Calculated properties

## delafossite PtCoO2(11-20) surface, film 4.2 angstroms in thickness
PBEsol results
D(E) averaged from about 0.2 eV below to about 0.2 eV above EF: 0.903 states/eV per atom

## LuNi2Si2 [I4/mmm], neutral vacant Ni site (VNi), -1% biaxial (001) strain, 25-atom supercell, elemental reference states
PBEsol results
defect formation energy: 1.60 eV

## SnSiO4 [P21], Cl substituting for O (site 3 of 8), 1 in 16
PBE results
remark: doubtful: it includes the strain energy of another functional's geometry
substitution energy: 3.62 eV

## Sc2O3 [R-3c]
PBE results
V/N: 11.9 Å³ per atom
experimental value: Sc2O3 (Ia-3): volume 11.89 Å³/atom (296 K, diffraction)

## S(001) surface [Cmmm], film 10.3 angstroms in thickness
PBE results
workfunction: 5.98 eV
experimental value: S (Fddd): work function 5.4 eV

## Y3SiF5 [P-62m], neutral vacant F site (VF) (3-fold site), supercell size: 27 atoms, reference: pure elements
SevenNet-0 (machine-learned potential) results
defect formation energy: 5.81 eV

## SnGeTe2 [C2/m], (11-20) surface, 6.5 Å film
PBEsol results
remark: doubtful: the cells may differ in a second way, such as a distortion that only some of them made, so their differences needn't come from the stated change
avg. NN distance rNN: 2.809 Å
vertical distance between the film's topmost and bottommost nuclei: 4.205 Å
minimum distance between any two atoms: 2.665 Å

## TiVGeSi3 [C2]
PET-MAD-S 1.6 (machine-learned potential) results
G_VRH: 119.6 GPa
E_VRH: 281.1 GPa

## In3Sb [Pm-3m]
LDA results
lattice constant a: 4.670 Å

## Sc3Al2N5 [I4/mmm]
PBEsol results
lattice constant a: 3.075 Å
unit cell dimension c: 21.59 Å
density: 4.211 g/cm³
avg. NN distance rNN: 2.112 Å
minimum distance between any two atoms: 2.087 Å

## hexagonal ZnTe [P6_3mc]
PET-OMAD-S (machine-learned potential) results
E_form: -0.40 eV per atom
experimental value: ZnTe (F-43m): formation enthalpy -28.1 kcal/mol (298 K)

## Mn2Sb(100) surface [P4/nmm], film 3.9 angstroms in thickness
PBEsol results
remark: not the ground state
D(E) averaged from about 0.2 eV below to about 0.2 eV above EF: 0.939 states/eV per atom
spin polarisation in the vicinity of the Fermi level: -33.25 %
max. atomic spin moment ms: 3.274 μ_B